First-principles data

## MgAg3 in Pmmm
SevenNet-0 (machine-learned potential) results
mean atomic volume: 18.2 A^3/atom
experimental value: MgAg3 (Pm-3m): volume 17.34 Å³/atom (diffraction)

## ordered AgGa0.5Al0.5O2 in P-6m2
r2SCAN meta-GGA results
mean atomic volume: 11.5 A^3/atom

## SbAsN6 in R3, +1.5% uniaxial strain along [11-20]
r2SCAN meta-GGA results
mean atomic volume: 11.8 A^3/atom

## ordered Zr0.5Ti1.5N in Amm2
PET-MAD-S 1.6 (machine-learned potential) results
mean atomic volume: 13.2 A^3/atom

## SiGe3O8 in P1
HSE06 hybrid DFT results
mean atomic volume: 16.4 A^3/atom

## Ti6AgSb2 in P-62m
r2SCAN meta-GGA results
mean atomic volume: 18.4 A^3/atom

## NaNCO in R3m, under an applied pressure of 7.5 GPa
r2SCAN meta-GGA results
mean atomic volume: 11.6 A^3/atom
experimental value: NaNCO (R3m) at ambient pressure: volume 13.93 Å³/atom (diffraction)

## alpha-quartz GeO2 in P3121, +0.8% uniaxial strain along [1-100]
mBEEF results
mean atomic volume: 14.1 A^3/atom
experimental value: unstrained GeO2 (P3121): volume 13.54 Å³/atom (298 K, diffraction)

## In2AlSb3 in I-4m2
DFT (PBEsol) results
mean atomic volume: 32.7 A^3/atom

## ordered Ti0.25Zr0.75O2 in I-42m
r2SCAN+rVV10 results
mean atomic volume: 11.0 A^3/atom

## ordered Mg0.5Cd0.5O in R-3m, (0001) biaxial strain, ε = +2.4%
DFT (PBEsol) results
mean atomic volume: 11.5 A^3/atom

## Mn2FeGe in F-43m
r2SCAN meta-GGA results
mean atomic volume: 12.6 A^3/atom

## SnSi2 in I4_1/amd, (001) biaxial strain, ε = -2.25%
DFT (PBEsol) results
mean atomic volume: 23.8 A^3/atom

## InCu2Sn4 in R-3m
DFT (PBEsol) results
mean atomic volume: 22.5 A^3/atom

## BaAgZn2Ga in Imm2, under an applied pressure of 1 GPa
HSE06 hybrid DFT results
mean atomic volume: 22.8 A^3/atom

## CsAlO2 in I41/amd
rVV10 results
mean atomic volume: 17.2 A^3/atom
experimental value: CsAlO2 (Fd-3m): volume 16.60 Å³/atom (diffraction)

## WMoCoAl in F-43m
HSE06 hybrid DFT results
mean atomic volume: 13.8 A^3/atom

## SrCuSi3 in I4mm
rSCAN results
mean atomic volume: 17.9 A^3/atom

## SiC (carborundum) in Cmmm, under an applied pressure of 3 GPa
r2SCAN+D3(BJ) results
mean atomic volume: 13.9 A^3/atom
experimental value: SiC (R3m) at ambient pressure: volume 10.35 Å³/atom (diffraction)

## Cs2MgH4 in I4/mmm
WC results
mean atomic volume: 19.0 A^3/atom
experimental value: Cs2MgH4 (Pnma): volume 23.59 Å³/atom (diffraction)

## Zn2GeO4 (zinc orthogermanate) in Imma
HSE06 hybrid DFT results
mean atomic volume: 10.6 A^3/atom
experimental value: Zn2GeO4 (R-3): volume 13.41 Å³/atom (diffraction)

## MgIn2GeN4 in I-42m
AM05 results
mean atomic volume: 13.8 A^3/atom

## Y2O2BrI in P4mm
rVV10 results
mean atomic volume: 22.4 A^3/atom

## InZrTe in P4/nmm
r2SCAN+SOC results
mean atomic volume: 30.2 A^3/atom

## pyrite-type silicon(IV) oxide, under an applied pressure of 3 GPa
DFT (PBEsol) results
mean atomic volume: 7.3 A^3/atom
experimental value: SiO2 (P3221) at ambient pressure: volume 12.56 Å³/atom (diffraction)

## ordered Sr0.5Ca0.5InSn4 in C2/m
DFT (PBEsol) results
mean atomic volume: 27.6 A^3/atom

## CaSn2O5 in Cmcm
HSE06 hybrid DFT results
mean atomic volume: 14.2 A^3/atom

## Fr3CsPt2H4 in Amm2, -1.5% biaxial strain in the (100) plane
r2SCAN+SOC results
mean atomic volume: 26.6 A^3/atom

## Mg3Zr2TiPd6 in Immm
PET-MAD-S 1.6 (machine-learned potential) results
mean atomic volume: 16.8 A^3/atom

## Rb3SbSe4 in I-43m
BEEF-vdW results
mean atomic volume: 38.7 A^3/atom

## K2LiAgThO4 in Cm
MACE-MPA-0 (machine-learned potential) results
mean atomic volume: 17.5 A^3/atom

## LaCuAl5 in P4/mmm
r2SCAN meta-GGA results
mean atomic volume: 19.1 A^3/atom